DFT results

LuAuGe in P63mc (+4.5% biaxial strain in the (0001) plane) was studied in PBEsol (remark: doubtful), where its basal-plane resistivity due to electron-phonon scattering at room temperature equals 43.52 μΩ·cm, its c-axis electron-phonon resistivity at room temperature equals 103.1 μΩ·cm, its EPC constant λ equals 0.164 and its electronic mean free path at room temperature equals 13.06 nm. Measurements on unstrained LuAuGe (P63mc) find a resistivity of 90 μΩ cm (polycrystal, 300 K).
Within PW91, ScInAlN$_{3}$ (scandium indium aluminum nitride) in P3m1, #156 (remark: doubtful: it includes the strain energy of another functional's geometry) is found to have an enthalpy of formation of -0.87 eV per atom.
rutile zinc(II) fluoride (+3% biaxial strain in the (001) plane) was studied in HSE06@PBE, where its theoretical direct band gap equals 6.162 eV. In experiments on unstrained ZnF2 (P42/mnm), the band gap is 7.0 eV.
HgZnSSe in R3m, #160 was studied in PBEsol, where its single-crystal elastic constant C44 equals 18.60 GPa, its VRH Poisson's ratio equals 0.350, its aggregate compressional wave velocity V$_{P}$ equals 3.614 km/s, its v$_{t}$ (polycrystal) equals 1.735 km/s and its Debye temperature (elastic) equals 202.1 K.
TiAgCuW intermetallic in P4mm, #99 was studied in r²SCAN, where its enthalpy of formation equals 0.14 eV per atom.
Within PBE, Ni$_{3}$Cu$_{3}$Sn$_{2}$ intermetallic in P$\bar{6}$m2, #187 is found to have a density of states within about 0.2 eV of the Fermi energy of 0.601 states/eV per atom.
lanthanum hexaboride (LaB$_{6}$) in Pm$\bar{3}$m, #221 was studied in PBE, where its density of states within about 0.2 eV of the Fermi energy equals 0.134 states/eV per atom.
Within r²SCAN+rVV10, boron nitride (BN) in P6$_{3}$/mmc, #194 is found to have a volume per atom of 5.4 A^3/atom. Measurements on BN (F-43m) find a volume of 5.91 Å³/atom (diffraction).
O3-NaScO$_{2}$ (+2% biaxial strain in the (0001) plane, other dimensions held) was studied in r²SCAN (remark: doubtful), where its reciprocal of the direction-averaged inverse hole effective mass equals 1.037 m₀.
Ni$_{3}$InN (nickel indium nitride) in Pm$\bar{3}$m, #221 was studied in rev-vdW-DF2, where its theoretical E$_{g}$ equals 0.00 eV.
Within RPBE, TaWN (tantalum tungsten nitride) in P3m1, #156 is found to have an enthalpy of formation of -0.21 eV per atom.
rutile-type osmium(IV) oxide (at 5 GPa) was studied in PBEsol, where its volumetric strain equals -1.572 %.